Simulation summary

Within HSE06, Sn2PbBaO6 in No. 25 is found to have a calculated smallest valence-to-conduction band gap at the same k-point of 3.418 eV.
Within LDA, α-SnSe (strained +3.6% in shear between [001] and [100]) is found to have a calculated smallest valence-to-conduction band gap at the same k-point of 0.716 eV. When unstrained SnSe (orthorhombic layered Pmcn, Pnma) is measured, the smallest direct gap is 1.05 eV (300 K, polarised white-light reflection/transmission).
Within PBE, ordered Ge0.25Si0.75O2 in No. 12 ((010)-plane biaxial strain: -1%) is found to have a calculated smallest valence-to-conduction band gap at the same k-point of 3.696 eV.
Al3GaIn2N6 in No. 156 was studied in HSE03, where its calculated smallest valence-to-conduction band gap at the same k-point equals 3.451 eV.
Within HSE06, wurtzite GaAs in No. 186 (+1.2% uniaxial deformation along [11-20]) is found to have a calculated smallest valence-to-conduction band gap at the same k-point of 0.854 eV. Experimentally, unstrained GaAs (F-43m) has a band gap of 1.35 eV (direct).
Within HSE06, AlGaCu2O4 in No. 164 ((0001)-plane biaxial strain: -1.2%) is found to have a calculated smallest valence-to-conduction band gap at the same k-point of 4.038 eV.
TiSi2O6 in No. 5 (10 GPa) was studied in HSE06, where its calculated smallest valence-to-conduction band gap at the same k-point equals 6.276 eV.
InAlSb2 in R3m was studied in RPBE (remark: doubtful: the gap is so narrow that the bands may be crossed or inverted), where its calculated smallest valence-to-conduction band gap at the same k-point equals 0.095 eV.